First-principles data

Task: estimate the r2SCAN with independent particles and HSE06's gap result for PtBa2O3 (space group Imm2, #44) (gap: HSE06, wavelength: 589, thickness: 500).
Answer: polarization anisotropy of the absorption onset 0.59 eV, α(589 nm) 0.36 per μm, theoretical maximum solar cell efficiency for a film 500 nm thick 13.2 % and IPA optical dielectric constant 5.19

Q: What does r2SCAN+rVV10 give for a neutral selenium-site vacancy (VSe) in CdMg2Se3 (space group C2/m, #12)?
A: The vacancy-induced change in total magnetic moment is 0.00 Bohr magnetons.

Task: estimate the HSE06, of the electrons alone, at long wavelengths result for La3YO6 (space group R-3).
Answer: refractive index anisotropy (Δn) 0.024 and optical index n 1.925

Q: What does DD-r2SCANH with spin-orbit coupling give for SnSe15O32 (space group Cm, #8)?
A: The theoretical energy band gap is 5.37 eV.

Q: What does DFT (r2SCAN) give for La5Si3O13 (space group P63/m)?
A: The elongation of the Wulff shape is 1.47, the particle flatness (Wulff model) is 1, the proportion of the equilibrium particle surface occupied by the dominant facet type is 67 %, the weighted surface energy γ̄ (Wulff shape) is 0.61 J/m2, the ΔEf (5 nm particle) is -3.425 eV per atom and the particle sphericity from the Wulff construction is 0.90.

Q: What does DFT (r2SCAN) give for the (10-11) surface of Ti13Co8Al9 (space group R3m)?
A: The r2SCAN molecular adsorption energy of NH3 is -1.33 eV.

Task: estimate the DFT (r2SCAN) result for AlCo3Fe2 (space group P-3m1, #164).
Answer: mass density 7.66 g/cm^3, energy relative to the most stable decomposition products -2 meV per atom, atomisation energy per atom 4.86 eV per atom and density of states at the Fermi energy 0.15 per eV per atom

Q: What does DFT (r2SCAN) give for orthorhombic mercury oxide?
A: The volume per atom is 16.7 Å³/atom.
Experimentally, it has a volume of 16.07 Å³/atom (diffraction).

Task: estimate the r2SCAN+rVV10 result for Hg2C (space group Pn-3m, #224).
Answer: mass density 11.68 g/cm^3 and atomisation energy per atom 2.22 eV per atom

Q: What does DFT (r2SCAN) give for GaMo4S8 (space group F-43m)?
A: The volume per atom is 18.0 Å³/atom.
In the lab, it shows a volume of 17.77 Å³/atom (diffraction).

Task: estimate the DFT (r2SCAN) result for Ni2MgSi2 (space group I4/mmm, #139).
Answer: formation energy per atom -0.40 eV per atom

Task: estimate the r2SCAN+rVV10 result for PdSc (space group Pm-3m, #221).
Answer: modulus of rigidity (G) 42 GPa and elastic modulus (E) 113 GPa

Task: estimate the r2SCAN+rVV10 result for Cu2GeSe2S (space group Cc, #9).
Answer: mass density 5.36 g/cm^3, energy relative to the most stable decomposition products 32 meV per atom and atomisation energy per atom 3.77 eV per atom

Q: What does DFT-PBEsol give for HgAg2SiSe4 (space group I-42m, #121)?
A: The K0 is 56 GPa.

Q: What does DFT-PBEsol give for Zr2CN (space group R-3m, #166)?
A: The magnetization M is 0.00 Bohr magnetons per atom.

Task: estimate the hybrid DFT (HSE06) result for zircon scandium orthovanadate.
Answer: min[E_CB2(k) − E_CB1(k)] for k near the CBM (HSE06, up to 5 eV) 0.85 eV